When Mg3Zn2O5 (R-3m) (at 4 GPa) is calculated with r²SCAN+rVV10, the hole eff. mass (directional harmonic avg.) is 1.216 mₑ. When MnCo₃ (P4/mmm, #123) ((001) biaxial strain, ε = +2%) is calculated with PBEsol, the out-of-plane strain normal to (001) is -2.427 %. We ran rev-vdW-DF2 on ordered MoSSe₀.₂₅Te₀.₇₅ (P3m1, #156) ((0001) biaxial strain, ε = +1%) and found that its out-of-plane strain normal to (0001) is -0.400 %. We ran r²SCAN on InGaAlAs3 (Cm) and found that its average nearest-neighbor distance at the 4-coordinate As site is 2.520 angstrom. When Zn₆SSe₅ (P3m1, #156) is calculated with AM05, the K_0 is 72 GPa. We ran PBE+D2 on Si and found that its theoretical min. direct gap is 2.571 eV. Experiment gives it a smallest direct gap of 3.4 eV (298 K, at Γ). When PbGeCl4 (R-3m) is calculated with PET-OMat-S (machine-learned potential), the softest optical mode frequency at q = 0 (negative if unstable) is -110.2 1/cm. When In2PAs (P-4m2) (+4.5% uniaxial strain along [001]) is calculated with PET-OMAD-S (machine-learned potential), the V/N is 27.1 A^3/atom. When YScGaN₃ (P3m1, #156) is calculated with r²SCAN, the volumetric mass density is 5.757 g/cc, the mean nearest-neighbour distance is 2.252 angstrom, the unit-cell parameter a is 3.248 angstrom, the cell parameter along the c axis is 7.752 angstrom and the average nearest-neighbor distance at the 6-coordinate Ga site is 2.209 angstrom. When Ba₂RuTaO₆ (P4/mmm, #123) is calculated with SevenNet-l3i5 (machine-learned potential), the elastic modulus C44 is 73.34 GPa, the ν_H is 0.298, the longitudinal sound speed in the polycrystalline material is 5.772 km/s, the v_t (polycrystal) is 3.098 km/s and the Debye temperature from elastic constants is 429.5 K. We ran PET-MAD-S 1.6 (machine-learned potential) on MgZn2O3 (Cmc21) (+3% biaxial strain in the (001) plane) and found that its V/N is 12.1 A^3/atom. We ran PBE on ZnSnO3 (R3c) (+2% biaxial strain in the (0001) plane) (remark: doubtful) and found that its low-frequency dielectric constant is 20.4. When Ru5Rh (C2/m) (+2.4% biaxial strain in the (001) plane, other dimensions held) is calculated with r²SCAN, the mean nearest-neighbour distance is 2.678 angstrom, the shortest Rh–X distance (X in the first shell) is 2.703 angstrom and the maximum first-shell bond length around rhodium is 2.790 angstrom. We ran MACE-MPA-0 (machine-learned potential) on ordered GaP₀.₂As₀.₈ (I-4, #82) and found that its formation energy is -0.37 eV per atom. We ran LDA on CoNiSi₄ (C2/m, #12) ((010) biaxial strain, ε = -4.5%) and found that its V/N is 11.6 A^3/atom. When NbW₂Mo₃ (C2/m, #12) ((010) biaxial strain, ε = -0.8%) is calculated with PET-MAD-S 1.6 (machine-learned potential), the strain energy E_s is 2.148 meV atom⁻¹ and the mean biaxial stress (tension positive) is -2.718 GPa. When WAlN₂ (P3m1, #156) ((0001) biaxial strain, ε = -1.2%) is calculated with PBE, the N(E) within ~0.2 eV of E_F is 0.660 states/eV per atom and the average band velocity magnitude at E_F is 2.455 10⁵ m/s. When cubic CsSnBr₃ (Pm-3m, #221) is calculated with PBEsol, the theoretical energy gap is 0.26 eV. When InNi₂Sb (P-6m2, #187) is calculated with PBE, the V/N is 17.6 A^3/atom. We ran PET-OMat-S (machine-learned potential) on IrPt₃Si₄ (Pm, #6) and found that its softest optical mode frequency at q = 0 (negative if unstable) is 28.06 1/cm. We ran LDA on TaReS₂Se₂ (P-6m2, #187) and found that its N(E) within ~0.2 eV of E_F is 0.760 states/eV per atom and its largest local spin magnetic moment μ_spin is 0.006 μ_B. When TiMoN₂ (Cc, #9) is calculated with MACE-MPA-0 (machine-learned potential), the V/N is 9.9 A^3/atom. When CaCd₂AsBi (P3m1, #156) is calculated with LDA, the V/N is 25.7 A^3/atom. When a sheet of SnO (in-plane strain: +1%, biaxial) is calculated with PBEsol, the strain energy E_s is 1.341 meV atom⁻¹ and the mean in-plane 2D stress (positive = tensile) is 0.740 N/m. When Au2GaBC2 (P-6m2) is calculated with SevenNet-0 (machine-learned potential), the softest optical mode frequency at q = 0 (negative if unstable) is -388.0 1/cm. When Ta₃WC₄ (Pmmm, #47) is calculated with LDA, the formation energy is -0.52 eV per atom. When SnHgSeTe (Pmm2, #25) is calculated with PET-MAD-S 1.6 (machine-learned potential), the formation energy is -0.21 eV per atom. We ran PBE on rock salt AgCl (Fm-3m, #225) ((110) biaxial strain, ε = -1.5%) and found that its V/N is 21.9 A^3/atom. In the lab, unstrained AgCl (Fm-3m) shows a volume of 21.33 Å³/atom (diffraction). When ordered Hg₀.₅Zn₀.₅S (P2, #3) is calculated with HSE06@PBE, the theoretical energy gap is 1.23 eV. When HfZrCN (R3m, #160) ((0001) biaxial strain, ε = -0.75%) is calculated with LDA, the N(E) within ~0.2 eV of E_F is 0.240 states/eV per atom and the average band velocity magnitude at E_F is 8.518 10⁵ m/s. We ran PBE on RuIrCuAl (P4mm, #99) and found that its formation energy is -0.17 eV per atom. When TiSi (Cmmm, #65) is calculated with PET-OMat-S (machine-learned potential), the V/N is 14.6 A^3/atom.